Calculated properties

Task: estimate the r2SCAN meta-GGA result for TlCuBr4 [P4/m].
Answer: V/N 33.6 A^3/atom

Task: estimate the DFT (PBE) result for CaNb2B6 [P6/mmm].
Answer: V/N 10.1 A^3/atom

In the lab, PtS (P42/mmc) shows a volume of 18.36 Å³/atom (diffraction).
Task: estimate the r2SCAN+D4 result for tetragonal platinum(II) sulfide.
Answer: V/N 18.5 A^3/atom

Task: estimate the r2SCAN meta-GGA result for Sc5Co2Ge [I4/mcm].
Answer: V/N 19.1 A^3/atom

Q: What does r2SCAN meta-GGA give for Tc3Ir [P6_3/mmc]?
A: The V/N is 14.1 A^3/atom.

Task: estimate the r2SCAN+rVV10 result for Na3PaSe4 [I-43m].
Answer: V/N 25.6 A^3/atom

Task: estimate the r2SCAN meta-GGA result for CuW3TeI5 [P-1].
Answer: V/N 32.6 A^3/atom

Q: What does r2SCAN meta-GGA give for Cs4PtCN2 [C2/m]?
A: The V/N is 35.8 A^3/atom.